| formula | space group | system | functional | V/N [Å³ per atom] | observed |
|---|---|---|---|---|---|
| monoclinic CrBiMoSb3 | Pm | +1.2% [100] uniaxial strain | PBEsol | 23.2 | - |
| tetragonal LaScO3 | I4/mcm | - | MACE-MPA-0+D3(BJ) (machine-learned potential) | 13.1 | LaScO3 (Pnma): volume = 13.31 Å³/atom (diffraction) |